DFT results

Calculations on TaCrAlC (space group #187) with N12 yield a magnetic moment of 0.10 μB/atom. Calculations on Ir3PtCu4 (space group #12) with DFT-r2SCAN yield a density of states within about 0.4 eV of the Fermi level of 1.055 states/eV per atom. Calculations on Rh6Ni5Pt3 (space group #38) with PET-OMat-S (machine-learned potential) yield a formation energy of -0.01 eV/atom. Calculations on the neutral Ca vacancy (V_Ca) (site 2 of 2) in Ca3MgO4 (space group #123) (32-atom supercell) with PBEsol+SOC (remark: doubtful: the moment doesn't fit the electron count, so bands are partly filled on this k-mesh) yield a net spin moment of the cell of 1.805 μB, a largest spin moment on one atom of 0.425 μB and a largest orbital moment on one atom, in size of 0.006 μB. With DFT (LDA), we obtain for a neutral Cu antisite on the Sn site (Cu_Sn) in a sheet of Cu2SnBr6 (36-atom supercell) (remark: doubtful) a work function of 6.26 eV. With DFT-PBEsol, we obtain for Tl2MnBr2Cl4 (space group #139) a highest zone-centre vibration of the computed cell of 344.8 cm⁻¹, a largest spin moment on one atom of 2.817 μB, a magnetocrystalline anisotropy (positive for an easy axis) of -0.059 meV/atom, a magnetocrystalline anisotropy per volume (positive for an easy axis) of -0.370 MJ/m³, an orbital moment of the most magnetic element of -0.005 μB and an energy of mixing from Tl2MnBr6 and Tl2MnCl6 in the Fm-3m structure of 0.329 meV/atom. With optB88-vdW, we obtain for the (010) surface of Au2ZnAl2 (space group #59) (film 10.8 angstroms in thickness) a work function of 4.87 eV. With DFT-PBEsol, we obtain for LaAg3Al (space group #107) a density of states within about 0.4 eV of the Fermi level of 0.667 states/eV per atom. With DFT (LDA), we obtain for MgScHfFe (space group P4mm) a density of states within about 0.2 eV of the Fermi level of 0.784 states/eV per atom and a mean Fermi velocity of 3.240 10⁵ m/s. With SOGGA, we obtain for the (10-11) surface of Ir2Cu3 (space group #166) (film 9.2 angstroms in thickness) a work function of 4.93 eV. With DFT (LDA), we obtain for Ni5Al2Ge (space group C2/m) (remark: doubtful: the average over energy may be far from the value at the Fermi level itself, and can even change the other way) a density of states within about 0.4 eV of the Fermi level of 0.569 states/eV per atom. Calculations on RbTl4AgO2S (space group P4/mmm) with DFT-r2SCAN (remark: doubtful: the cell and its end members may not have kept one structure) yield an energy of mixing from Rb5AgO2S and Tl5AgO2S in the P4/mmm structure of -6.343 meV/atom. Calculations on Sr substituting for Ca (site 1 of 3) in Ca6Si2O (space group P21/c) (1 in 24) with DFT-HSE06 yield a substitution energy of 0.28 eV. With DFT-PBEsol, we obtain for the (001) surface of Nb2Sn (space group #139) (film 13.6 angstroms in thickness) a surface energy of 3.35 J/m2. With HSEsol, we obtain for the (0001) surface of ordered W0.5Mo0.5Ru3 (space group #164) (film 8.6 angstroms in thickness) a density of states within about 0.2 eV of the Fermi level of 0.756 states/eV per atom. Calculations on InGeTe3 (space group #11) with MACE-MPA-0 (machine-learned potential) (remark: doubtful: it relaxed to a cell whose proportions differ from the given one's by over 8%) yield a shear modulus (Hill average) of 6.58 GPa, a Young's modulus (Hill average) of 17.72 GPa, a Poisson's ratio (Hill average) of 0.346, a longitudinal speed of sound in a polycrystal of 2.221 km/s, a transverse speed of sound in a polycrystal of 1.078 km/s and an elastic Debye temperature of 112.0 K. Experimentally, InGeTe3 (R-3) has a longitudinal speed of sound of 2.842 km/s (polycrystal) and a transverse speed of sound of 1.709 km/s (polycrystal).